Calculated properties

- ordered CdTe₀.₂S₀.₈ (space group #156): r²SCAN+rVV10 calculated smallest direct band-gap energy Eg,dir 0.12 eV; vs measured: CdTe0.2S0.8 (alloy, wurtzite, P63mc): optical gap = 2.0 eV (film, direct allowed transition, optical transmission)
- S (space group Pnnm): HSE calculated smallest direct band-gap energy Eg,dir 3.26 eV
- thortveitite-type In2Ge2O7 (space group C2/m): HSE calculated smallest direct band-gap energy Eg,dir 3.86 eV; vs measured: band gap = 4.43 eV
- Sc₂RbF₇ (space group #65): HSE calculated smallest direct band-gap energy Eg,dir 8.37 eV
- BaInF5 (space group C2/c): HSE calculated smallest direct band-gap energy Eg,dir 6.84 eV
- ZnB4O7 (space group Cmcm): HSE calculated smallest direct band-gap energy Eg,dir 7.94 eV
- Sr₂Tl₂O₅ (space group #46): HSE calculated smallest direct band-gap energy Eg,dir 0.36 eV, calculated band gap in the presence of spin-orbit coupling 0.34 eV
- stannite SnMgCu₂S₄: HSE calculated smallest direct band-gap energy Eg,dir 1.48 eV; vs measured: band gap = 1.6 eV
- proustite Ag₃AsS₃: HSE calculated smallest direct band-gap energy Eg,dir 2.47 eV; vs measured: smallest direct gap = 2.17 eV (optical absorption)
- Ta₃ZrLaO₁₁ (space group #182): HSE calculated smallest direct band-gap energy Eg,dir 5.37 eV, calculated band gap in the presence of spin-orbit coupling 5.18 eV
- monoclinic AgSbS₂ (space group #15): HSE calculated smallest direct band-gap energy Eg,dir 2.14 eV, calculated band gap in the presence of spin-orbit coupling 1.96 eV; vs measured: band gap = 1.7 eV (miargyrite)
- CsLi2Sb (space group Pmmn): HSE calculated smallest direct band-gap energy Eg,dir 1.45 eV
- CoMnV4O12 (space group C2): r²SCAN+U calculated smallest direct band-gap energy Eg,dir 1.90 eV
- FeCuPr₂O₆ (space group #14): r²SCAN+U (remark: 4f levels left out) calculated smallest direct band-gap energy Eg,dir 0.95 eV
- ordered CdGe₀.₅Si₀.₅As₂ (space group #82): HSE calculated smallest direct band-gap energy Eg,dir 0.93 eV
- Fe9Ti3O16 (space group P-1): r²SCAN+U calculated smallest direct band-gap energy Eg,dir 1.11 eV
- cubic antiperovskite Na₃OI: HSE calculated smallest direct band-gap energy Eg,dir 3.48 eV
- Cd₂BaO₃ (space group #59): HSE calculated smallest direct band-gap energy Eg,dir 2.55 eV, density 7.08 g/cm³, energy relative to the most stable decomposition products 14 meV per atom
- Li2Sr3Sc2O5S2 (space group I4/mmm): HSE calculated smallest direct band-gap energy Eg,dir 4.73 eV
- Ca₂AsF (space group #59): HSE calculated smallest direct band-gap energy Eg,dir 1.75 eV
- Na2SiTeO6 (space group R3): HSE calculated smallest direct band-gap energy Eg,dir 5.40 eV
- Ge2MoO6 (space group C2/c): r²SCAN+U calculated smallest direct band-gap energy Eg,dir 1.43 eV
- BaGa2Te4 (space group I422): HSE calculated smallest direct band-gap energy Eg,dir 1.54 eV, calculated band gap in the presence of spin-orbit coupling 0.89 eV
- ordered Hg₀.₅Cd₀.₅Se₀.₅S₀.₅ (space group #9): HSE calculated smallest direct band-gap energy Eg,dir 0.89 eV, calculated band gap in the presence of spin-orbit coupling 0.83 eV